DFT results

Formula, Symmetry, System, measured, Method, Remark, Result
La3CuGaS7, P63, -, -, r²SCAN, -, theoretical band gap 0.00 eV
Ac2O2(SO4), C2/c, -, -, HSE06, -, theoretical band gap 6.27 eV
H–Si(μ-O)Si–Cl surface dimer (strain ε = +1%), -, -, -, PBE, -, strain and crowding energy 0.09 eV per dimer; ionisation energy 5.34 eV
Cu3PS4, I-42m, -, -, r2SCAN+rVV10, -, magnetic moment 0.00 μB/atom
CaLuAg2, Fm-3m, (110) surface, -, r²SCAN, -, surface energy 0.86 J/m2
Cs2KYF6, Fm-3m, -, -, r²SCAN, -, density 4.01 g/cm³; energy above competing phases -20 meV/atom; cohesive energy 4.76 eV/atom
"ZrO2: monoclinic ZrO2 with 1 C and 1 Y added, and 1 Zr removed, in charge state −1, structure a8faf2", -, -, -, our DFT code (PBEsol), -, energy from the start -0.57 eV
ThUSi, P4/nmm, -, -, r²SCAN, -, largest atomic moment 2.08 μB; magnetisation 0.00 T; size of the spin polarisation at Fermi level 0.0 %; lead of parallel spins over the best other order -61 meV per magnetic atom
CaCd2TeO6, Pc, (010) surface, -, the study of adsorption in HSE06+D4 (starting from r2SCAN's structures), -, adsorption energy of H by HSE06+D4 -1.75 eV
orthorhombic Ca2Si, -, -, "band gap = 0.9 eV (298 K, from conductivity slope or optical absorption edge, not stated which)", HSE06, -, theoretical least direct gap 0.71 eV
"slab of Si(111) (surface site fractions ⅔ H and ⅓ Br, lattice strain −1%)", -, -, -, HSE06, -, electron affinity 4.41 eV
ordered Sn0.5Ge0.5O, P-1, -, -, HSE06, -, theoretical band gap 2.18 eV
CuRhSnS4, Imma, -, -, r²SCAN, -, volume 18.7 Å³/atom
CoNiGa2, Fm-3m, (210) surface, -, "learned potential, on a structure that it relaxed and DFT didn't", -, "adsorption energy of H by a learned potential, which relaxed the structure -0.44 eV; adsorption energy of CH3 by a learned potential, which relaxed the structure 0.40 eV; adsorption energy of H less that of CH3 by a learned potential, which relaxed the structure -0.83 eV"
Mn3GeC, Pm-3m, -, -, r²SCAN, -, largest atomic moment 3.00 μB; magnetisation 0.00 T; size of the spin polarisation at Fermi level 0.0 %; lead of parallel spins over the best other order -56.8 meV per magnetic atom
LaRhP, I4_1md, (101) surface, -, r2SCAN+rVV10, -, surface energy 1.53 J/m2
Li2SnS3, Imm2, -, -, "derived from our DFT code (HSE06), and from the study of doping limits (r2SCAN+rVV10, against HSE06's band edges)", -, span between the two doping limits 2.23 eV
LaHfN2, R-3m, (0001) surface, -, r²SCAN, -, energy of CH4's fragments side by side in r2SCAN -0.12 eV
LaCO, C2/m, -, "formation enthalpy = -1339 kJ/mol for La2O2C2, or -2.313 eV/atom (CO equilibrium pressure over La2O3 + C)", r2SCAN+rVV10, -, formation energy -2.15 eV/atom
"ZnTe with a CdTe content of 10% and phosphorus doping of 10^17.75 cm⁻³, for a growth temperature of 1000 °C and an anion share of 0.2", -, -, -, VASP (PBEsol), -, log10 of the holes per cm³ 18.41; log10 of the compensating charge per cm³ 14.58; log10 of the solubility per cm³ 20.30; supersaturation -1.08 eV
CuAlHfSe4, I-4, -, -, r2SCAN+rVV10, -, magnetic moment 0.00 μB/atom
"neutral OV center in 3C-SiC with three side C atoms under (+2, +2, −2)% strain", -, -, -, ΔSCF r2SCAN, -, zero-phonon line 0.8541 eV
GaAlSiO5, P-1, -, -, evGW0, -, theoretical band gap 8.10 eV
C14 Laves phase ThTc2, -, -, -, PBE, -, volume 19.5 Å³/atom
Hf3Cu4Sn4, C2/m, (20-1) surface, -, r²SCAN, "on (20−1), nearest to Hf and Sn", barrier to splitting adsorbed NH3 in r2SCAN 1.20 eV; transition-state energy for splitting NH3 in r2SCAN -0.30 eV
γ-Li3BN2, -, -, -, r²SCAN, -, magnetic moment 0.00 μB/atom
ScZrN2, R-3m, -, -, r²SCAN, -, formation energy -2.10 eV/atom
LiNdSe2, I4_1/amd, -, -, r2SCAN+rVV10, -, density 5.12 g/cm³; energy above competing phases 21 meV/atom
Mg3NF3, Pm-3m, -, "density = 3.18 g/cm³ (cubic, X-ray density, powder X-ray diffraction)", r²SCAN, -, density 3.19 g/cm³; energy above competing phases -15 meV/atom
Ca5Pd2Bi, I4/mcm, -, -, r²SCAN, -, formation energy -0.72 eV/atom
Ba5Al4Si4H6, R-3m, -, -, r2SCAN+rVV10, -, density 3.80 g/cm³; energy above competing phases 22 meV/atom; cohesive energy 3.68 eV/atom
SiH3OH···N≡C(NH2), -, -, -, B3LYP-D3(BJ), -, stretch of the donor's bond 0.982 pm